crystal	symmetry	system	theory	remark	result	measured
C15 PuAl2	-	-	DFT-PBEsol	not the ground state	elastic stiffness constant C44 26.46 GPa; highest spin moment of any atom 5.044 μ_B; ν (Hill average) 0.310; longitudinal sound velocity vl (polycrystalline) 3.842 km/s; polycrystalline transverse sound velocity 2.017 km/s; Debye temperature ΘD from the average sound velocity 250.9 K	-
trigonal Pb2SnS2Te	No. 156	-	PET-MAD-S 1.6 (machine-learned potential)	-	polycrystalline shear modulus in the Voigt-Reuss-Hill approximation 23.86 GPa; VRH-averaged elastic modulus E 61.62 GPa; elastic stiffness constant C11 77.86 GPa; elastic stiffness constant C12 30.78 GPa; elastic stiffness constant C13 39.00 GPa; elastic stiffness constant C33 69.07 GPa	-
cubic RuZn7	No. 225	-	DFT (LDA)	-	DOS near EF (about ±0.2 eV) 0.478 states/eV per atom	-
NaHfPO5	C2/c	-	SevenNet-0+D3(BJ) (machine-learned potential)	-	incompressibility 78 GPa	-
SbAs3Se6	P21/m	-1.6% uniaxial strain along [100]	rev-vdW-DF2	-	average electron effective mass 0.20 m_0	-
hexagonal platinum monogermanide	No. 194	-	DFT-PBEsol	-	average volume per atom 16.9 Å^3/atom	PtGe (Pnma): volume 16.14 Å³/atom (diffraction)
monoclinic FePSe4	No. 12	-	BEEF-vdW	doubtful: it includes the strain energy of another functional's geometry	ΔHf -0.11 eV per atom	-
orthorhombic Co6Mg3Al2Si	No. 71	at p = 1.5 GPa	r2SCAN-L	-	DOS near EF (about ±0.4 eV) 0.497 states/eV per atom	-
hexagonal close-packed lutecium	-	ε_[11-20] = +1.5%, uniaxial	DFT-HSE06	without LO-TO splitting	highest phonon wavenumber at q = 0 (without LO–TO splitting) 124 cm-1	-
monoclinic Cd4HfSiO8	No. 10	-	SOGGA11	doubtful: it includes the strain energy of another functional's geometry	ΔHf -1.49 eV per atom	-
tetragonal MgZr2Mo	No. 123	-	MN12-SX	-	computed energy gap 0.00 eV	-
hexagonal Rh5Pt	No. 189	constrained to the Pd5Pt lattice	DFT-PBEsol	-	elastic stiffness constant C33 307.0 GPa; elastic stiffness constant C44 53.51 GPa; ν (Hill average) 0.317; longitudinal sound velocity vl (polycrystalline) 4.931 km/s; polycrystalline transverse sound velocity 2.551 km/s; Debye temperature ΘD from the average sound velocity 347.2 K	-